Calculated properties

Formula, Symmetry, expt., Functional, Mean atomic volume [Å³ per atom]
Sn2K2S3, I2_13, -, r2SCAN+rVV10, 31.2
SrAgP, P63/mmc, volume = 23.09 Å³/atom (diffraction), r2SCAN+rVV10, 22.9
VAgRb2Se4, P4_2/nnm, VAgRb2Se4 (Fddd): volume = 30.71 Å³/atom (diffraction), r2SCAN+rVV10, 28.6
alpha-MoHg2O4, -, -, DFT-HSE06, 16.9